{"formula": "CoPtGeSi", "sg": "P4mm", "xc": "PET-OMat-S (machine-learned potential)", "formation energy [eV/atom]": -0.3}
{"formula": "NiAs-type IrSn", "sg": "P63/mmc, No. 194", "case": "+1.5% uniaxial strain along [1-100]", "xc": "PBEsol", "density of states within about 0.2 eV of the Fermi level [states/eV per atom]": 0.423, "mean Fermi velocity [10⁵ m/s]": 7.282}
{"formula": "NiAs-type CrSb", "sg": "P63/mmc", "case": "at 10 GPa", "xc": "PBE", "density of states within about 0.2 eV of the Fermi level [states/eV per atom]": 0.562, "spin polarisation near the Fermi level [%]": 19.13, "largest spin moment on one atom [μB]": 2.237, "experimental value": "CrSb (P63/mmc): ordered moment = 2.48 μB (for Cr, give or take 0.13, at 1.5 K, by neutron diffraction, on a single crystal)"}
{"formula": "thallium bismuth diselenide", "sg": "R-3m, No. 166", "xc": "PBEsol", "formation energy [eV/atom]": -0.4}
{"formula": "tetragonal barium metatitanate", "xc": "GW (G₀W₀@PBE)", "computed smallest direct gap [eV]": 3.706, "experimental value": "smallest direct gap = 3.05 eV (tetragonal, single crystal, 298 K, from k^2 extrapolation, optical absorption edge)"}
{"formula": "RbAu", "sg": "Pm-3m", "case": "-4.5% biaxial strain in the (001) plane, other dimensions held", "xc": "revPBE", "energy relative to the unstrained cell [meV/atom]": 17.01, "mean in-plane stress, positive in tension [GPa]": -1.821}
{"formula": "CdS", "sg": "P63mc", "case": "at 4.5 GPa", "xc": "Stillinger-Weber (force field)", "volume [Å³/atom]": 23, "experimental value": "CdS (F-43m) at ambient pressure: volume = 24.81 Å³/atom (diffraction)"}
{"formula": "CsF4LiZn", "sg": "P4/mmm, No. 123", "xc": "HSE06@PBE", "computed smallest direct gap [eV]": 7.474}
{"formula": "Al6TiW", "sg": "P4/mmm, No. 123", "xc": "r2SCAN", "lowest optical phonon at the zone centre (negative if imaginary) [cm⁻¹]": 137.1}
{"formula": "B2HfMgO6", "sg": "R-3, No. 148", "xc": "PBEsol", "formation energy [eV/atom]": -2.9}
{"formula": "HfZr2MoN4", "sg": "Pmm2", "xc": "rSCAN", "density of states within about 0.2 eV of the Fermi level [states/eV per atom]": 0.355}
{"formula": "BaCaO6Ti2", "sg": "P4/mmm, No. 123", "case": "+1% uniaxial strain along [001]", "xc": "PBEsol", "mean transverse strain [%]": -0.240}